* TiV3C2P2(11-20) surface (P3m1), 7.6 Å film: LDA (remark: doubtful: it includes the strain energy of another functional's geometry) surface energy 3.0 J/m2
* Co6Al5Ge(010) surface (Cmmm), 6.0 Å film: HSE (remark: doubtful: it includes the strain energy of another functional's geometry) surface energy 2.0 J/m2
* HfZr5C2P2 (Amm2): HSE density of states within about 0.4 eV of the Fermi level 0.339 states/eV per atom
* In3Al2P3As2(100) surface (Imm2), 8.2 Å film: WC (remark: doubtful: it includes the strain energy of another functional's geometry) surface energy 0.7 J/m2
* Ge4SSe3 (Cmc21), 2D slab, 2 layers: HSE calculated band gap 1.6 eV; vs observed: GeS0.25Se0.75 (alloy, Pnma): band gap = 1.27 eV (nanostructure, diffuse reflectance)
* Hf3Ta4NbC8 (Cm), O substituting for C (site 2 of 8), 1 in 24: SevenNet-0 (machine-learned potential) substitution energy -3.1 eV
* MgHf2Ni2 (P4/mbm): HSE calculated band gap 0.0 eV
* AgAlS2 (Pna21), (100) surface, 16.4 Å film: HSE mean distance to the nearest neighbour 2.298 Å, distance between the film's outermost nuclei 15.07 Å, shortest distance between two atoms 2.167 Å
* YMnAlS4 (Imma), neutral Y vacancy, 28-atom cell: PBEsol+DMFT (remark: not the ground state) largest lasting moment of a d shell in the paramagnet 4.071 μB, largest instantaneous moment of a d shell 4.173 μB
* Cd2Pt2SiGe (Pmc21): GGA-PBEsol energy of formation -0.4 eV/atom
* Zr2Pd9Al (P4/mmm), Sc substituting for Zr, 1 in 4: HSE substitution energy -0.1 eV
* CaPdAgSi2 (I-4m2): r²SCAN energy of formation -0.5 eV/atom